## UAsS (I4/mmm)
r2SCAN meta-GGA results
magnetic moment: 0.8 μB/atom
measured: UAsS (P4/nmm): saturation moment per atom 0.39 μB (4.2 K, spontaneous moment from easy-axis magnetisation)

## Mg$_3$ZnV$_2$O$_8$ (R-3m), +1.2% [0001] uniaxial strain
HSE06 hybrid DFT results
magnetic moment: 0.1 μB/atom

## MoRu$_4$Co$_3$ (Cmm2), 1.5 GPa
DFT (PBEsol) results
magnetic moment: 0.2 μB/atom

## Ta2MnS2Se4 (P3m1), spins ferromagnetic
vdW-DF results
magnetic moment: 0.3 μB/atom

## KCr2F7 (Cmmm)
MGGAC results
remark: not the ground state
magnetic moment: 0.6 μB/atom

## MnFeGe (Pmmn), (001) plane strained biaxially by +2.4%
PBEsol+SOC results
magnetic moment: 1.6 μB/atom

## MoTlOCl4 (C2), +3% uniaxial strain along [001]
DFT-LDA results
magnetic moment: 0.1 μB/atom

## ordered Fe$_3$Sn$_{0.5}$Si$_{0.5}$ (P4/mmm), +1.2% [110] uniaxial strain
DFT (PBEsol) results
magnetic moment: 1.4 μB/atom